{"compound": "CuAgHgSnS4", "space_group": "I-4", "system": "+1.5% biaxial strain in the (001) plane", "method": "DFT-HSE06", "volume [Å³ per atom]": 23.3}
{"compound": "tetragonal CsRbGeBr₄", "space_group": "I4mm", "method": "DFT-PBEsol", "elastic Debye temperature [K]": 141.1}
{"compound": "cubic Li₂CaSi", "space_group": "F4̄3m", "method": "DFT-r2SCAN", "volume [Å³ per atom]": 19.9}
{"compound": "tetragonal CaRhNiGa₂", "space_group": "I4̄m2", "method": "DFT-PBEsol", "Poisson's ratio (Hill average)": 0.325, "longitudinal speed of sound in a polycrystal [km/s]": 4.713, "transverse speed of sound in a polycrystal [km/s]": 2.400, "elastic Debye temperature [K]": 311.6}
{"compound": "rhombohedral La₂SH₄", "space_group": "R3̄m", "method": "DFT (LDA)", "electron effective mass [electron masses]": 0.63}
{"compound": "orthorhombic Ga₃AlP₂As₂", "space_group": "Amm2", "method": "DFT-r2SCAN", "lowest optical phonon at the zone centre (negative if imaginary) [cm⁻¹]": 66.81, "mean lattice thermal conductivity at 300 K [W/(m K)]": 37.67, "mean lattice thermal conductivity at 300 K with a single isotope of each element [W/(m K)]": 38.64}
{"compound": "palladinite (PdO)", "method": "MACE-MPA-0 (machine-learned potential)", "volume [Å³ per atom]": 13.0, "experiment": "volume = 12.23 Å³/atom (diffraction)"}
{"compound": "Ti2VMoC4", "space_group": "P2/m", "method": "DFT-PBEsol", "phonon-limited resistivity at 300 K [μΩ cm]": 29.1}